In experiments on unstrained KSrCO3F (P-6m2), the optical gap is 6.36 eV (single crystal, UV transmission cut-off wavelength). With PBE0@PBE, we obtain for KSrCO₃F (P6̄m2) (+1% equibiaxial strain in (112̄0)) a calculated smallest valence-to-conduction band gap at the same k-point of 6.564 eV.

Calculations on β-iron tetraphosphide with PBEsol yield a min. Fe–1NN distance of 2.161 Å and a maximum first-shell bond length around iron of 2.292 Å.

Calculations on Mg2MnCo (P63cm) with PBE yield an atomic volume of 16.1 Å3/atom.

Calculations on Hf₄BNS₂ (P3̄m1) (with the lattice vectors of Ti₄BNS₂) with PBE (remark: doubtful) yield an electronic DOS in a window of about ±0.2 eV centered on the Fermi energy of 0.102 states/eV per atom.

With PBEsol, we obtain for ordered Sc₀.₅In₀.₅N (I4₁/amd) a calculated band gap E_g of 1.52 eV.

With r2SCAN, we obtain for ordered Si₀.₂₅Ge₀.₇₅O₂ (C2) (under uniaxial strain of -1% in the [010] direction) a hole conductivity effective mass (directional harmonic mean) of 2.677 m0, an E_strained − E_unstrained of 0.283 meV per atom and a σ (uniaxial, tension positive) of -0.380 GPa.

As measured, GeSe (orthorhombic layered, Pnma) at ambient pressure has a smallest direct gap of 1.21 eV (300 K, photoreflectance). With HSE06@PBE, we obtain for germanium monoselenide (P6₃mc) (pressure: 2 GPa) a calculated smallest valence-to-conduction band gap at the same k-point of 1.409 eV.

With r2SCAN, we obtain for ordered PtCoSi₀.₅Ge₁.₅ (Pm) an average distance from the Co site to its 10 nearest neighbors of 2.575 Å.